Computed values

| Formula | Symmetry | System | Method | Remark | top zone-centre optical mode [cm-1] | experiment |
|---|---|---|---|---|---|---|
| TiMn2FeO6 | R3, no. 146 | - | r²SCAN | without LO-TO splitting | 667 | - |
| Ni2Pd3La | P6/mmm, no. 191 | - | MACE-MPA-0 (machine-learned potential) | without LO-TO splitting | 253 | - |
| Au4Pd4Mg | I4/mmm, no. 139 | - | EAM (force field) | without LO-TO splitting | 306 | - |
| YTaPb | P4/nmm | - | HISS | without LO-TO splitting | 179 | - |
| Al4Co3Pt | P4/mmm, no. 123 | - | GGA-PBEsol | without LO-TO splitting | 406 | - |
| C12H20CoN2O12 | C2/m, no. 12 | at p = 2 GPa | rVV10 | without LO-TO splitting | 3344 | - |
| Sn6NiPd | P-1, no. 2 | - | PET-OMat-S (machine-learned potential) | without LO-TO splitting | 222 | - |
| HgCd2SSe2 | P-3m1, no. 164 | - | PET-OMAD-S (machine-learned potential) | without LO-TO splitting | 206 | - |
| Cr2U | Imma, no. 74 | - | SevenNet-0 (machine-learned potential) | without LO-TO splitting | 367 | - |
| Co4Fe3 | R3, no. 146 | - | MACE-MPA-0 (machine-learned potential) | without LO-TO splitting | 218 | - |
| CrHfCa3O7 | I4mm, no. 107 | - | MACE-MPA-0 (machine-learned potential) | without LO-TO splitting | 723 | - |
| Pb6GeSi5 | P3m1 | - | PET-MAD-S 1.6 (machine-learned potential) | without LO-TO splitting | 443 | - |
| PbAg8 | I4/mmm, no. 139 | - | PET-MAD-S 1.6 (machine-learned potential) | without LO-TO splitting | 140 | - |
| ordered Cd0.75Zn0.25Se0.25Te0.75 | P3m1, no. 156 | - | PET-OMat-S (machine-learned potential) | without LO-TO splitting | 180 | - |
| InZnAgSe3 | Cm, no. 8 | - | MACE-MPA-0+D3(BJ) (machine-learned potential) | without LO-TO splitting | 226 | - |
| Ni9Ru2As | P4/mmm, no. 123 | - | PET-OMat-S (machine-learned potential) | without LO-TO splitting | 255 | - |
| CdCaPH | R-3m, no. 166 | - | GGA-PBEsol | without LO-TO splitting | 1182 | - |
| CrCaH6 | R-3, no. 148 | - | GGA-PBEsol | without LO-TO splitting | 1494 | - |
| HfPt6Ge4 | P-6m2, no. 187 | - | GGA-PBEsol | without LO-TO splitting | 286 | - |
| RuCa2LiO6 | I4/m, no. 87 | - | GGA-PBEsol | without LO-TO splitting | 737 | - |
| GdSiO | R-3m, no. 166 | - | MACE-MPA-0 (machine-learned potential) | without LO-TO splitting | 418 | - |
| wurtzite LiBr | P6_3mc, no. 186 | - | LDA | without LO-TO splitting | 359 | LiBr (Fm-3m): highest zone-centre phonon = 170 cm⁻¹ (film, far-infrared transmission) |
| Sb7AlN4P4 | P3m1, no. 156 | - | PET-OMat-S (machine-learned potential) | without LO-TO splitting | 594 | - |
| PdNiSr2 | P6_3/mmc, no. 194 | - | GGA-PBEsol | without LO-TO splitting | 233 | - |